At the PBE level, CoPtGeSi [Pmc21] (uniaxial [100] strain of -3%) shows a volume per atom of 14 Å^3/atom.
At the MACE-MPA-0 (machine-learned potential) level, AlIn2AsSb2 [P3m1] shows a volume per atom of 32 Å^3/atom.
At the LDA level, Y2MgTe4 [P-6m2] ((0001) biaxial strain, ε = +2%) shows a volume per atom of 39 Å^3/atom.
At the PBE level, Ag [Im-3m] shows a volume per atom of 18 Å^3/atom. As measured, Ag (Fm-3m) has a volume of 16.87 Å³/atom (diffraction).
According to GFN1-xTB (tight binding), rocksalt TiN [Fm-3m] (uniaxial [110] strain of +1.5%) has a volume per atom of 9 Å^3/atom. When unstrained TiN (Fm-3m) is measured, the volume is 9.51 Å³/atom (diffraction).
At the PBEsol level, hcp Re [P63/mmc] ((0001) biaxial strain, ε = +1.5%) shows a volume per atom of 15 Å^3/atom. In experiments on unstrained Re (P63/mmc), the volume is 14.71 Å³/atom (diffraction).
According to SevenNet-l3i5 (machine-learned potential), ordered Ge0.5Si0.5O2 [Cmmm] ((001) biaxial strain, ε = +0.8%) has a volume per atom of 9 Å^3/atom.
According to PW91, AlBP2 [R3m] has a volume per atom of 16 Å^3/atom.
At the MACE-MPA-0 (machine-learned potential) level, Nb2W5 [C2/m] (+2% uniaxial strain along [100]) shows a volume per atom of 17 Å^3/atom.
According to MACE-MPA-0 (machine-learned potential), Mo2W5Ta [Pm] ((010) biaxial strain, ε = +1%) has a volume per atom of 16 Å^3/atom.
According to PET-OMat-S (machine-learned potential), AlGaSc2N4 [C2/m] has a volume per atom of 10 Å^3/atom.
According to PBEsol, YPb3 [Pm-3m] has a volume per atom of 28 Å^3/atom. In the lab, it shows a volume of 27.89 Å³/atom (diffraction).
According to MACE-MPA-0 (machine-learned potential), ordered Cd0.5Zn0.5O [Pmn21] has a volume per atom of 14 Å^3/atom.
According to PET-OMat-S (machine-learned potential), cubic perovskite CoSrO3 has a volume per atom of 12 Å^3/atom. In the lab, CoSrO3 (Pm-3m) shows a volume of 11.23 Å³/atom (diffraction).
According to PBE, La2AgPb [P4/mmm] (at 6 GPa) has a volume per atom of 27 Å^3/atom.
At the EAM (force field) level, WTa [Cmme] ((100) biaxial strain, ε = -1%) shows a volume per atom of 17 Å^3/atom.